Simulation summary

Task: estimate the PET-OMat-S (machine-learned potential) result for Zn4VN4 (P-43m) (at 10 GPa).
Answer: average volume per atom 11.3 Å³/atom

Q: What does PBE give for hafnium zirconate (P-4m2, No. 115) ([110] axis strained uniaxially by -0.8%)?
A: The average volume per atom is 11.3 Å³/atom.

Task: estimate the SevenNet-0 (machine-learned potential) result for rhombohedral lanthanum orthoferrite (at 6 GPa).
Answer: average volume per atom 12.1 Å³/atom
Measurements on LaFeO3 (Pnma) at ambient pressure find a volume of 12.11 Å³/atom (diffraction).

Task: estimate the PET-OMat-S (machine-learned potential) result for titanium monoaluminide (P-6m2, No. 187).
Answer: average volume per atom 16.6 Å³/atom

Q: What does PBEsol give for Ba2ZrTiO6 (Fm-3m)?
A: The average volume per atom is 13.5 Å³/atom.

Q: What does AM05 give for MgSc2C2 (P-6m2, No. 187)?
A: The average volume per atom is 15.4 Å³/atom.

Task: estimate the PET-OMat-S (machine-learned potential) result for Hf2TaTiN4 (Cmmm, No. 65).
Answer: average volume per atom 11.0 Å³/atom

Task: estimate the PBEsol+D3(BJ) result for GaAlSb2 (P-4m2) (at 4 GPa).
Answer: average volume per atom 26.8 Å³/atom

Task: estimate the MACE-MPA-0+D3(BJ) (machine-learned potential) result for InAlN2 (Cm, No. 8) ([100] axis strained uniaxially by +3%).
Answer: average volume per atom 12.9 Å³/atom

Task: estimate the LDA result for zirconium orthosilicate (Cmmm, No. 65).
Answer: average volume per atom 10.1 Å³/atom
As measured, ZrSiO4 (I41/amd) has a volume of 10.93 Å³/atom (diffraction).

Q: What does SevenNet-l3i5 (machine-learned potential) give for CsW3O9 (P6/mmm, No. 191) ([0001] axis strained uniaxially by +1%)?
A: The average volume per atom is 14.9 Å³/atom.

Q: What does PBE+U give for HfZr2TiO8 (P-42m, No. 111) (at 5 GPa)?
A: The average volume per atom is 10.8 Å³/atom.

Task: estimate the rev-vdW-DF2 result for ZrMoN2 (P-3m1, No. 164).
Answer: average volume per atom 11.1 Å³/atom

Task: estimate the PBEsol result for La2CuTiS6 (Fm-3m, No. 225).
Answer: average volume per atom 19.7 Å³/atom

Q: What does PBE+U give for Sr2MnSi2O8 (P4bm, No. 100)?
A: The average volume per atom is 13.8 Å³/atom.

Q: What does AM05 give for Ge2Si (C2/m) (+1% biaxial strain in the (001) plane)?
A: The average volume per atom is 22.4 Å³/atom.

Task: estimate the PET-OMAD-S (machine-learned potential) result for CdHgSSe (R3m, No. 160) (-1.5% isotropic strain within the (0001) plane).
Answer: average volume per atom 26.3 Å³/atom

Task: estimate the PET-MAD-S 1.6+D3(BJ) (machine-learned potential) result for AgInSeS (I212121) (-1% biaxial strain in the (010) plane).
Answer: average volume per atom 25.5 Å³/atom

Task: estimate the rev-vdW-DF2 result for GeSn6C7 (R3m, No. 160).
Answer: average volume per atom 15.9 Å³/atom

Task: estimate the MACE-MPA-0 (machine-learned potential) result for HfTi3Si4 (Pmma, No. 51) (remark: doubtful: it relaxed to a cell whose proportions differ from the given one's by over 8%).
Answer: average volume per atom 15.4 Å³/atom

Task: estimate the PET-OMat-S (machine-learned potential) result for Sc3InGaN5 (Cm, No. 8) (+2.4% isotropic strain within the (001) plane).
Answer: average volume per atom 11.8 Å³/atom

Q: What does LDA give for B4As3Sb (Cm, No. 8) (-2% isotropic strain within the (001) plane)?
A: The average volume per atom is 14.0 Å³/atom.

Task: estimate the GFN1-xTB (tight binding) result for Ga2Al2PAs3 (Cm, No. 8).
Answer: average volume per atom 22.5 Å³/atom

Q: What does PBEsol give for ThCo5 (P6/mmm)?
A: The average volume per atom is 13.5 Å³/atom.
In the lab, it shows a volume of 14.43 Å³/atom (diffraction).